formula & space group & system & method & remark & result & measured \\
\hline
CrPd3Au2 & P2/m & Fe incorporated on the Cr sublattice (FeCr), sublattice concentration 1/4 & optPBE-vdW & doubtful: it includes the strain energy of another functional's geometry & substitutional energy 0.22 eV & - \\
LaScHfPt2 & I-4m2 & - & PET-OMat-S (machine-learned potential) & - & G_VRH 23.70 GPa; VRH Young's modulus 66.05 GPa; second-order elastic constant C11 151.6 GPa; second-order elastic constant C12 77.50 GPa; second-order elastic constant C13 87.90 GPa; second-order elastic constant C33 124.0 GPa & - \\
tetragonal YOCl & - & - & LAK & doubtful: it includes the strain energy of another functional's geometry & formation energy -3.48 eV atom⁻¹ & formation enthalpy -1005 kJ/mol, or -3.472 eV/atom (powder, 298 K, solution calorimetry in 4 N HCl) \\
Sr2P2O7 & C2/m & - & r2SCAN+D3(BJ)-ATM & - & formation energy -2.99 eV atom⁻¹ & - \\
Bi4Fe8SO17 & Pm & - & rMGGAC & not the ground state & maximum site-projected spin moment 4.231 μB & - \\
VCr2Pt8 & Immm & - & DFT-PBEsol & - & net spin moment 0.43 μ_B/atom & - \\
MgAg2SiTeS3 & Cm & - & PET-MAD-S 1.6+D3(BJ) (machine-learned potential) & - & G_VRH 16.07 GPa; VRH Young's modulus 43.98 GPa; highest Gamma-point phonon wavenumber of the calculated cell 495.6 cm^-1; ΔH_mix relative to MgAg2SiTe4 (I-42m) and MgAg2SiS4 (I-42m) 14.71 meV per atom; VRH Poisson's ratio 0.368; polycrystalline longitudinal sound velocity 4.177 km/s & - \\
TiMoAuAl & Pmmm & neutral He at an interstitial site (He(i)), 32-atom supercell, referenced to the pure elements & PET-OMat-S (machine-learned potential) & - & formation energy 12.22 eV & - \\
Zr3Co4Ge4 & C2/m & Ni incorporated on the Co sublattice (NiCo), sublattice concentration 1/12 & DFT-PBEsol & doubtful: it relaxed to a cell whose proportions differ from the given one's by over 8% & substitutional energy -0.29 eV & - \\
Rb2CdF4 & I4/mmm & (001) face, film 13.8 angstroms in thickness & LDA+SOC & - & ionization energy 5.94 eV & - \\
RbKH2I4 & I422 & - & DFT-HSE06 & - & average volume per atom 37.9 Å3/atom & - \\
Pd7Au & Fm-3m & Co incorporated on the Pd sublattice (CoPd) (next to 2 Au and 10 Pd), with 14.3% cobalt & rev-vdW-DF2+SOC & doubtful & net μ_spin per cell 4.019 μB & - \\